When double perovskite Sr$_2$CoNbO$_6$ (Fm$\bar{3}$m) is calculated with r²SCAN+rVV10, the density is 6.06 g/cm³, the energy above competing phases is -30 meV/atom and the cohesive energy is 6.11 eV/atom.

When YCuSb2 (P4/nmm) is calculated with r²SCAN, the shear modulus is 28 GPa and the Young's modulus is 74 GPa.

When IrVO$_4$ (I4$_1$md) is calculated with r²SCAN+rVV10, the energy of formation is -1.81 eV/atom.

We ran r²SCAN on CrNiPt (Imm2) and found that its density is 13.03 g/cm³, its energy above competing phases is 104 meV/atom, its cohesive energy is 4.82 eV/atom and its states at Fermi level is 0.90 per eV per atom.

We ran PBE on RbMnN$_2$ (Fd$\bar{3}$m) and found that its energy of formation is -0.30 eV/atom.

When NaAs$_2$F$_7$ (Pnnm) is calculated with r²SCAN+rVV10, the net moment is 0.00 μB/atom.

When Na2WBr6 (R-3) is calculated with r²SCAN+rVV10, the density is 4.59 g/cm³, the energy above competing phases is 28 meV/atom and the cohesive energy is 3.25 eV/atom.

When SrFe$_2$F$_6$ (Fddd) is calculated with r²SCAN+U, the largest atomic moment is 3.49 μB, the magnetisation is 0.70 T and the lead of parallel spins over the best other order is 1 meV per magnetic atom.

When Rb$_2$AgIrF$_6$ (Fm$\bar{3}$m) is calculated with DD-r²SCANH with spin-orbit coupling, the excess of the least direct gap over the band gap by DD-r2SCANH is 0.00 eV.

When ZrSeS$_2$ (P2$_1$/m) is calculated with r²SCAN+rVV10, the volume is 22.3 Å³/atom.

We ran r²SCAN on YCo$_3$H$_2$ (R$\bar{3}$m) and found that its largest atomic moment is 1.85 μB, its magnetisation is 0.65 T and its size of the spin polarisation at Fermi level is 40 %.

When bismuth metasilicate (C2) (without spin polarization) is calculated with r²SCAN, the computed band gap is 3.36 eV.

When double perovskite Sr$_2$CoIrO$_6$ (I4/m) is calculated with r²SCAN, the density is 7.21 g/cm³, the energy above competing phases is 4 meV/atom, the cohesive energy is 5.21 eV/atom and the states at Fermi level is 0.16 per eV per atom.

When NiPdTe (Pnma) is calculated with r²SCAN, the energy of formation is -0.10 eV/atom.

We ran rev-vdW-DF2 on TiSBr (F$\bar{4}$3m) and found that its computed band gap is 0.00 eV.

When MoAl$_5$ (P6$_3$22) is calculated with PBE, the shear modulus is 95.1 GPa and the Young's modulus is 226 GPa.

We ran HSE06 on lithium tetrahydrogallate (C222$_1$) and found that its computed band gap is 6.49 eV.

As measured, Al2O3 (α, R-3c) has a formation enthalpy of -3.4735 eV/atom. When θ-aluminum(III) oxide (C2/m) is calculated with r²SCAN0, the energy of formation is -3.37 eV/atom.

In experiments on As (R-3m), the volume is 21.52 Å³/atom (299 K, diffraction). We ran r²SCAN+rVV10 on arsenic (P$\bar{3}$m1) and found that its volume is 25.3 Å³/atom.

We ran HSE06 on Ca$_2$AlNbO$_6$ (P2$_1$/c) and found that its computed band gap is 5.10 eV.

In the lab, Ni1.5FeTi0.5O4 (alloy, spinel, Fd-3m) shows a saturation moment per atom of 0.207 μB (from measurements above 20 K). When Ni$_3$Fe$_2$TiO$_8$ (P4$_3$32) is calculated with r²SCAN+U (remark: the magnetic order is undecided), the largest atomic moment is 3.73 μB, the magnetisation is 0.32 T and the lead of parallel spins over the best other order is -120 meV per magnetic atom.

In experiments on CuSbS2 (Pnma), the formation enthalpy is -127 kJ/mol (at 298 K, by electromotive force measurements). We ran PBE on chalcostibite copper antimony disulphide (Pnma) (without spin polarization) and found that its energy of formation is -0.26 eV/atom.

When HgNi2SbTe2 (P63/mmc) is calculated with r²SCAN, the volume is 24.4 Å³/atom.

When ThMn$_3$Al$_2$ (P6/mmm) is calculated with r²SCAN, the net moment is 0.00 μB/atom.